First-principles data

[PBE0] Fe2P2O7 in C2/m, No. 12 (remark: doubtful: this method may have relaxed the cell to another structure than the given one): theoretical VBM–CBM gap = 2.04 eV
[LDA] InGa5AsP5 in P3m1: theoretical VBM–CBM gap = 0.42 eV
[GGA-PBEsol] CaPbTi2O6 in P4mm, No. 99: theoretical direct band gap = 2.797 eV
[r²SCAN] TiPdGe in Pnma: average volume per atom = 15.5 Å3/atom [measured: TiPdGe (P-62m): volume 15.52 Å³/atom (293 K, diffraction)]
[HISS] InTe2 in P-3m1, No. 164: theoretical VBM–CBM gap = 0.00 eV
[GGA-PBEsol] R-Nb2O5, +2.4% strain along the [001] axis, no transverse cell relaxation: conduction-band effective mass = 0.71 m₀ [measured: Nb2O5 (α): electron mass 4 m_e (oxygen-deficient, n-type, Seebeck effect)]
[GGA-PBEsol] TaNb4Ru5 in P2/m, No. 10, +2.4% strain along the [001] axis, no transverse cell relaxation (remark: doubtful): energy difference ΔE with respect to the unstrained lattice = 9.444 meV/atom
[PBEsol+DMFT] Fe2Sb3 in R-3c, No. 167, -1.5% isotropic strain within the (0001) plane: theoretical VBM–CBM gap = 0.00 eV